DFT results

| Crystal | Symmetry | System | Theory | Remark | Result | experimental value |
|---|---|---|---|---|---|---|
| TiIrO<sub>3</sub> | R3c | - | rSCAN | - | density of states within about 0.2 eV of the Fermi energy 0.908 states/eV per atom | - |
| NbZrO<sub>4</sub> | P-4m2 | +2.4% biaxial strain parallel to (001) | PBEsol | - | strain energy per atom 21.55 meV/atom; mean in-plane stress σ<sub>∥</sub> (positive = tensile) 13.35 GPa | - |
| Cr3Te4 | C2/m | spins ferromagnetic | optB88-vdW | - | density of states within about 0.4 eV of the Fermi energy 0.473 states/eV per atom; DOS spin polarization near E<sub>F</sub> 33.17 %; maximum local spin moment 3.244 μ_B | Cr3Te4 (monoclinic, C2/m): ordered moment 2.68 μB (single crystal, for Cr, 3 K, field-dependent magnetization M(H)) |
| Th<sub>2</sub>InH<sub>4</sub> | I4/mcm | cell parameters taken from Th<sub>2</sub>AlH<sub>4</sub> | MACE-MPA-0 (machine-learned potential) | - | elastic stiffness constant C<sub>44</sub> 62.82 GPa; ν (Hill average) 0.283; polycrystalline longitudinal sound velocity 4.459 km s⁻¹; transverse elastic wave velocity in the polycrystal 2.452 km s⁻¹; θ<sub>D</sub> from the mean sound velocity 341.5 K | - |
| ordered Sn<sub>0.5</sub>Ge<sub>0.5</sub>Se | - | nanosheet | LDA | doubtful | ionization energy 4.3 eV | - |
| K<sub>2</sub>OsCl<sub>4</sub>Br<sub>2</sub> | Imm2 | at 1.5 GPa | PBEsol | - | total magnetic moment per atom 0.2 μB/atom | - |
| Eu<sub>3</sub>Ni<sub>2</sub>Si | Fd-3m | - | PBE+U | - | cell parameter a 12.91 Å | - |
| Mg<sub>2</sub>HgSeTe<sub>2</sub> | I-4m2 | +1.2% biaxial strain parallel to (001) | PBE | without LO-TO splitting | highest phonon wavenumber at q = 0 (without LO–TO splitting) 259 cm⁻¹ | - |
| LaCuOSe | P4/nmm | uniaxial [100] strain of -1% | HSE06 | - | computed smallest valence-to-conduction band gap at the same k-point 2.672 eV | unstrained LaCuOSe (ZrCuSiAs type, P4/nmm): band gap 2.8 eV |
| ordered Si<sub>1.5</sub>Ge<sub>0.5</sub>C | Cmc2<sub>1</sub> | at 8 GPa | GFN1-xTB (tight binding) | - | computed energy gap 0.0 eV | - |
| In<sub>4</sub>Al<sub>3</sub>P<sub>3</sub>As<sub>4</sub> | R3m | - | r²SCAN | - | computed smallest valence-to-conduction band gap at the same k-point 0.984 eV | - |
| B1 LiCl | - | uniaxial [111] strain of +1% | r²SCAN | - | cell parameter a 5.128 Å; ρ<sub>calc</sub> 2.088 g/cm^3; mean transverse strain ε<sub>trans</sub> -0.195 % | unstrained LiCl (Fm-3m): a = 5.14 Å (298 K); unstrained LiCl (rock salt, Fm-3m): density 2.074 g/cm³ (300 K, X-ray density) |
| CdHgSSe | P3m1 | - | PBE | - | ΔE<sub>f</sub> -0.4 eV atom⁻¹ | - |
| AgNO3 | R3m | - | SevenNet-l3i5 (machine-learned potential) | - | mean atomic volume 13 Å3/atom | AgNO3 (Pbca): volume 12.97 Å³/atom (diffraction) |
| ordered Sn<sub>0.6</sub>Si<sub>0.4</sub> | R3m | - | PET-OMat-S (machine-learned potential) | without LO-TO splitting | highest phonon wavenumber at q = 0 (without LO–TO splitting) 432 cm⁻¹ | - |
| Sr<sub>2</sub>CaO<sub>3</sub> | P-3m1 | +1.2% biaxial strain parallel to (0001) | SevenNet-0 (machine-learned potential) | - | mean atomic volume 17 Å3/atom | - |